At the rev-vdW-DF2 level, SnBr2 (space group No. 164) shows a B0 of 16 GPa. According to MACE-MPA-0 (machine-learned potential), PbSi4C3Ge2 (space group I-4m2) (remark: doubtful: it relaxed to a cell whose proportions differ from the given one's by over 8%) has a B0 of 110 GPa. According to GFN1-xTB (tight binding), ordered Si0.5Sn0.5 (space group No. 12) has a B0 of 66 GPa. According to PET-OMat-S (machine-learned potential), ordered AlP0.625As0.25Sb0.125 (space group No. 160) has a B0 of 72 GPa. According to Stillinger-Weber (force field), ordered Hg0.2Zn0.8S (space group No. 160) has a B0 of 80 GPa. At the MEAM (force field) level, fcc Li shows a B0 of 13 GPa. In the lab, Li (bcc, Im-3m) shows a bulk modulus of 12 GPa. According to DFT-LDA, ordered GeS0.5Se0.5 (space group No. 166) has a B0 of 73 GPa. According to SevenNet-l3i5 (machine-learned potential), Ba2NbSnO6 (space group P4/mmm) has a B0 of 114 GPa. At the GGA-PBEsol level, WC-type NbN (space group P-6m2) shows a B0 of 338 GPa. As measured, NbN (hexagonal epsilon-NbN, P63/mmc) has a bulk modulus of 373.3 GPa (ceramic, 300 K, ultrasonic interferometry). According to MACE-MPA-0 (machine-learned potential), CdCu3O4 (space group Pm) has a B0 of 68 GPa. According to GGA-PBE, Pd3Sn (space group No. 221) (on the lattice of Ti3Sn) (remark: doubtful: differences from other cells or methods may come from unequal k-meshes, smearings or other settings) has a B0 of 85 GPa. According to GGA-PBEsol, MgO (space group P42/mnm) (on the lattice of ZnO) has a B0 of 118 GPa. In experiments on unstrained MgO (Fm-3m), the bulk modulus is 163 GPa (300 K, adiabatic).